Computed values

According to PET-OMat-S (machine-learned potential), Nb₂Ta₃CN₄ [P6̄m2] has an E_f of -1.02 eV/atom. According to DFT-LDA, PtSSe [C2/m] (biaxially strained by -1.2% in the (100) plane) has a computed smallest valence-to-conduction band gap at the same k-point of 0.871 eV. According to DFT (PBEsol), nickel metasilicate (NiSiO₃) [R3̄] (uniaxial strain ε = -2.25% along [0001]) (remark: without LO-TO splitting) has a highest phonon wavenumber at q = 0 (without LO–TO splitting) of 765 cm^-1. At the DFT (PBEsol) level, Ru2Si3 [I4/mmm] shows a volume per atom of 12.8 Å³ per atom. In the lab, Ru2Si3 (P-4c2) shows a volume of 13.47 Å³/atom (diffraction). At the r²SCAN+D4 level, ZnCd₅SeS₃Te₂ [Cm] (biaxially strained by -2% in the (010) plane) shows an energy difference ΔE with respect to the unstrained lattice of 5.113 meV per atom and an average of the two in-plane principal stresses (tension taken as positive) of -1.434 GPa. According to SOGGA, AgNaPo [P4/nmm] has an elastic stiffness c11 of 56.66 GPa, an elastic stiffness c12 of 11.78 GPa, an elastic stiffness c13 of 21.73 GPa, an elastic stiffness c33 of 42.70 GPa and an elastic stiffness c44 of -5.61 GPa. At the hybrid DFT (HSE06) level, CaHfF₆ (calcium hafnium fluoride) [C2/m] shows a computed smallest valence-to-conduction band gap at the same k-point of 9.497 eV. At the PET-OMat-S (machine-learned potential) level, Zr₂CSi [Pmn2₁] (remark: doubtful: it relaxed to a cell whose proportions differ from the given one's by over 8%) shows an E_f of -0.54 eV/atom. At the DFT-LDA level, Si₃GeSn₂ [I4̄m2] (biaxially strained by +1% in the (001) plane) shows a volume per atom of 24.7 Å³ per atom. According to SOGGA, the Cd-Zn-Sn compound Cd₃Zn₂Sn [P4/mmm] (remark: without LO-TO splitting) has a highest phonon wavenumber at q = 0 (without LO–TO splitting) of 149 cm^-1. At the DFT (r2SCAN) level, MgCrCl6 [R-3] shows a density of states N(E) averaged over approximately EF ± 0.2 eV of 0.515 states/eV per atom, a spin polarization near EF of 98.83 % and a largest atomic spin magnetic moment of 2.470 μ_B. At the PET-MAD-S 1.6 (machine-learned potential) level, CsRb₂InBr₄ (cesium rubidium indium bromide) [P2/m] (uniaxial strain ε = +2.4% along [010]) shows a volume per atom of 42.3 Å³ per atom. According to DFT (PBEsol), Ta₂Zr₂SiGe [Cmcm] (remark: doubtful: it relaxed to a cell whose proportions differ from the given one's by over 8%) has a bulk elastic modulus of 164 GPa. According to DFT (PBEsol), WGaCN [P3m1] (in the AlWCN lattice) has a density of states N(E) averaged over approximately EF ± 0.2 eV of 0.235 states/eV per atom, a mean Fermi velocity ⟨vF⟩ of 4.572 10⁵ m/s, a direction-averaged Drude plasma frequency of 3.476 eV, a basal-plane Drude plasma energy ħω_p of 3.344 eV, a Drude plasma frequency for light polarized along c of 3.724 eV and a ⟨ρλ⟩ (orientational average) of 20.91 10⁻¹⁶ Ω m². According to hybrid DFT (HSE06), germanium diphosphide (GeP₂) [Pa3̄] (8 GPa) has a volume per atom of 16.2 Å³ per atom. At the hybrid DFT (HSE06) level, K₂ThCu₂S₄ (potassium thorium copper sulfide) [C2/m] (6 GPa) shows a computed energy gap of 1.82 eV. In the lab, K2ThCu2S4 (C2/m) at ambient pressure shows a band gap of 2.17 eV (optical measurement).